{"compound": "tetragonal FeIr4In3", "space_group": "P4/mmm", "system": "biaxially strained by -2.4% in the (001) plane", "method": "GAM", "remark": "doubtful: it relaxed to a cell whose proportions differ from the given one's by over 8%", "volume [Å³ per atom]": 16.4}
{"compound": "Ni3Nb2S8", "space_group": "P-3m1", "method": "r2SCAN+D3(BJ)", "remark": "not the ground state", "E_form [eV/atom]": -0.76}
{"compound": "cubic HfMnRhGe", "space_group": "F-43m", "method": "hybrid DFT (HSE06)", "bulk modulus [GPa]": 206}
{"compound": "orthorhombic Al2STe2", "space_group": "Imm2", "method": "rMGGAC", "remark": "doubtful", "hole conductivity effective mass (directional harmonic mean) [m_e]": 0.753}
{"compound": "orthorhombic Ca2LaInS4", "space_group": "Imma", "system": "62% unlike-species pairs, Imma ordering", "method": "hybrid DFT (HSE06)", "calculated band gap Eg [eV]": 0.47}
{"compound": "Fe2NiSn", "space_group": "P4/mmm", "method": "DFT (r2SCAN)", "volume [Å³ per atom]": 13.6}
{"compound": "chalcopyrite CuAlSe2", "space_group": "I-42d", "method": "SevenNet-0 (machine-learned potential)", "Voigt–Reuss–Hill shear modulus [GPa]": 22.32, "polycrystalline Young's modulus (Hill) [GPa]": 59.97, "single-crystal elastic constant C11 [GPa]": 82.27, "single-crystal elastic constant C12 [GPa]": 53.38, "single-crystal elastic constant C13 [GPa]": 54.61, "single-crystal elastic constant C33 [GPa]": 85.12}
{"compound": "monoclinic In3Au2Sb3P2", "space_group": "C2/m", "method": "DFT (PBEsol)", "volume [Å³ per atom]": 22.7}
{"compound": "rutile SnO2", "method": "DFT (PBEsol)", "remark": "doubtful", "ε∞ (isotropic average)": 4.636, "static refractive index n(0) averaged over directions": 2.153, "experiment": "electronic permittivity = 4 (rutile), refractive index = 2.006 (rutile)"}
{"compound": "Ti3Sn", "space_group": "Cmcm", "system": "-3% biaxial strain in the (001) plane", "method": "DFT (r2SCAN)", "longest Ti bond length in the first coordination shell [Å]": 2.970, "out-of-plane strain ε⊥ for the (001) orientation [%]": 1.923}
{"compound": "C18H4Cl4As4S4", "space_group": "P-1", "system": "at 2 GPa", "method": "RS-DDH", "calculated band gap Eg [eV]": 1.76}
{"compound": "trigonal Hf4VSSe9", "space_group": "P3m1", "method": "r2SCAN+D3(BJ)", "E_form [eV/atom]": -1.40}
{"compound": "trigonal ordered Hf0.25Zr0.75S0.25Te1.75", "space_group": "P3m1", "system": "under 4.5 GPa", "method": "MGGAC", "DOS within ~0.4 eV of EF [states/eV per atom]": 0.248}
{"compound": "trigonal Li2ThBi2", "space_group": "P-3m1", "method": "DFT (PBEsol)", "remark": "without LO-TO splitting", "maximum zone-center phonon frequency (no LO-TO splitting) [1/cm]": 294}
{"compound": "Ge2SnSSe2", "space_group": "P-3m1", "method": "DFT (r2SCAN)", "theoretical density [g/cc]": 5.494, "average nearest-neighbor distance [Å]": 2.804, "a [Å]": 4.005, "c lattice constant [Å]": 9.877, "mean distance between the germanium site and the 6 closest atoms [Å]": 2.779}
{"compound": "tetragonal Mg4SnO5", "space_group": "I4", "method": "vdW-DF-cx", "calculated minimum direct band gap [eV]": 2.836}
{"compound": "rhombohedral ordered In0.5Ga0.5As0.25Sb0.75", "space_group": "R-3m", "method": "DFT (r2SCAN)", "remark": "doubtful", "DOS within ~0.2 eV of EF [states/eV per atom]": 0.548}
{"compound": "K2BaPtO4", "space_group": "I-4m2", "system": "-1% biaxial strain in the (001) plane", "method": "SevenNet-0 (machine-learned potential)", "volume [Å³ per atom]": 18.5}
{"compound": "SrCd6ZnAg3", "space_group": "Amm2", "system": "at 6 GPa", "method": "DFT (LDA)", "calculated band gap Eg [eV]": 0.00}
{"compound": "rhombohedral PbZn3S4", "space_group": "R3m", "system": "at the lattice parameters of PbZn3Se4", "method": "DFT (PBEsol)", "hole conductivity effective mass (directional harmonic mean) [m_e]": 0.514}
{"compound": "trigonal In2SSe2", "space_group": "P-3m1", "method": "HSE12", "calculated band gap Eg [eV]": 1.12}
{"compound": "rhombohedral CaSbSe3", "space_group": "R-3", "system": "at the lattice parameters of CaSbS3", "method": "r2SCAN+D3(BJ)", "average nearest-neighbor distance [Å]": 2.558, "d_avg (Se site to first-shell neighbours) [Å]": 2.468}
{"compound": "orthorhombic SiO2", "space_group": "Ama2", "method": "hybrid DFT (HSE06)", "calculated minimum direct band gap [eV]": 7.557, "median photon energy hν for optical transitions [eV]": 15.63, "experiment": "SiO2 (P42/mnm): optical gap = 8.75 eV (single crystal, 290 K, optical absorption threshold)"}
{"compound": "tetragonal ZnCoSe2", "space_group": "P-4m2", "method": "PBEsol+DMFT", "remark": "not the ground state", "calculated band gap Eg [eV]": 1.93}